Simulation summary

Formula; Space group; System; Theory; Remark; Result; measured
α-cristobalite SiO2; P43212; -; r2SCAN; -; calculated minimum direct band gap 6.343 eV; SiO2 (P42/mnm): optical gap 8.75 eV (single crystal, 290 K, optical absorption threshold)
Hf1 Si8 Ti2 Zr1; Cm; neutral hafnium self-interstitial, 24-atom cell, from the pure elements; r2SCAN+SOC; doubtful: it includes the strain energy of another functional's geometry; formation enthalpy 4.20 eV; -
hcp Zn; P6_3/mmc; (10-10)-oriented surface, 13.8 Å film; PBE; -; E_surf 0.59 J/m²; Zn (P63/mmc): mean surface energy 0.83 J/m² (solid at melting point)
Au1 Cu1 Ti2; P4mm; (110)-oriented surface, 9.0 Å film; PBE; doubtful: it includes the strain energy of another functional's geometry; E_surf 1.62 J/m²; -
fcc Au; -; (001)-oriented surface, 12.5 Å film; PBE; -; workfunction 5.05 eV; work function 5.47 eV (fcc, single crystal, (001) face)
Ir1 Sn2; Fm-3m; aluminum dopant on a tin site, 1 in 16; PBE; doubtful: it includes the strain energy of another functional's geometry; substitution energy E_sub -0.41 eV; -
Ge1 Sb2 Se4; R-3m; (11-20)-oriented surface, 7.6 Å film; r2SCAN; -; VBM depth below vacuum 4.96 eV; -
zinc-blende SiGe; -; -; r2SCAN; -; bulk modulus K 84 GPa; -